crystal & symmetry & system & method & result & measured \\
\hline
NaLaO2 & I41/amd & ion: Na, by: vacancy, directions: 1 & r2SCAN (on a learned potential's structures, which DFT didn't relax again where its forces were small, with any size correction from that potential's own relaxations) & activation energy for sodium vacancy hopping 0.66 eV & - \\
La3FeSb6 & C2 & - & r²SCAN & largest local moment 2.89 Bohr magnetons; magnetic polarization J 0.00 T; magnitude of the spin polarization at the Fermi level 0.0 %; energy by which FM order is favored over the best competing order -122.2 meV per magnetic atom & - \\
N₂H₈B₄O₇ & Fdd2, orthorhombic & - & an optimally tuned hybrid (PBE-based) & theoretical Eg^dir − Eg (optimally tuned hybrid) 0.00 eV; short-range HFX fraction αSR (tuned) 35.1 %; mean-square spread of the Wannier orbital chosen for optimal tuning 0.84 Å² & - \\
cesium gold telluride CsAuTe₂ & Cmcm, orthorhombic & - & HSE06 & volume per atom 52 Å^3/atom & - \\
B31 rhodium monosilicide & - & without spin polarization & r²SCAN & theoretical electronic band gap 0.0 eV & - \\
tantalum cobalt phosphide TaCoP & Pnma, orthorhombic & - & PBE & density 11.78 g cm⁻³; decomposition energy (negative if stable) -71 meV atom⁻¹; energy of cohesion 6.38 eV/atom; total DOS at the Fermi energy 0.73 per eV per atom & - \\
strontium cobalt oxide Sr₂CoO₄ & Ama2, orthorhombic & - & r2SCAN+U & formation enthalpy -2.2 eV/atom & - \\
calcium lanthanum manganese hydride CaLaMnH₆ & F-43m, cubic & - & PBE & density 4.24 g cm⁻³; decomposition energy (negative if stable) -48 meV atom⁻¹; energy of cohesion 3.15 eV/atom & - \\
Mn₂I₃F & C2, monoclinic & - & r2SCAN+U+rVV10 & net magnetization 0.0 μB/atom & - \\
Ce3Co7P5 & I-4m2 & - & PBE & largest local moment 1.63 Bohr magnetons; magnetic polarization J 0.29 T; magnitude of the spin polarization at the Fermi level 13 %; energy by which FM order is favored over the best competing order 1 meV per magnetic atom & - \\
Sn₃Cs₄I₂Br₁₀ & P4/m, tetragonal & - & r2SCAN+rVV10 & net magnetization 0.0 μB/atom & - \\
Mn₃Li₄GeP₂ & P4mm, tetragonal & - & r²SCAN & theoretical minimum direct band gap 0.73 eV & - \\
rubidium lead sulfide Rb₂Pb₂S₃ & I2₁3, cubic & - & PBEsol & formation enthalpy -0.8 eV/atom & - \\
lutetium(III) oxide & R-3, rhombohedral & - & r²SCAN & volume per atom 14 Å^3/atom & Lu2O3 (I213): volume = 14.02 Å³/atom (diffraction) \\
strontium iridium fluoride SrIrF₇ & C2/m, monoclinic & - & r²SCAN & net magnetization 0.0 μB/atom & - \\
yttrium bismuth iron oxide YBi₃Fe₄O₁₂ & Pm, monoclinic & - & r2SCAN+U & density 7.92 g cm⁻³; decomposition energy (negative if stable) 19 meV atom⁻¹ & - \\
hafnium oxyphosphate & I4/m, tetragonal & - & r²SCAN & density 3.52 g cm⁻³; decomposition energy (negative if stable) 85 meV atom⁻¹; energy of cohesion 6.50 eV/atom & - \\
Mg₂AsN₃ & Cmc2₁, orthorhombic & - & HSE06 & theoretical minimum direct band gap 2.58 eV; density 3.83 g cm⁻³ & - \\
Ti₃Cu₄ intermetallic & I4/mmm, tetragonal & - & PBE & formation enthalpy -0.1 eV/atom & formation enthalpy = -68 kJ/mol (calorimetry) \\
nickel osmium silicide NiOsSi & Pnma, orthorhombic & - & r²SCAN & volume per atom 12 Å^3/atom & - \\
cesium iron fluoride CsFeF₄ & P4/mmm, tetragonal & - & r2SCAN+U fit to orders, mean field & T_N^MF (total-energy mapping) 406 K & - \\
MgYCsTeSe₂ & Cmcm, orthorhombic & - & r2SCAN+rVV10 & theoretical electronic band gap 2.5 eV & - \\
SiH₂Se & Pnna, orthorhombic & - & r2SCAN+D4 & theoretical electronic band gap 3.3 eV & - \\
iron tetrapolyvanadate & P2₁/c, monoclinic & - & r2SCAN+U & density 3.10 g cm⁻³; decomposition energy (negative if stable) -16 meV atom⁻¹ & Fe2V4O13 (phase not stated): density = 3.12 g/cm³ (crystalline phase) \\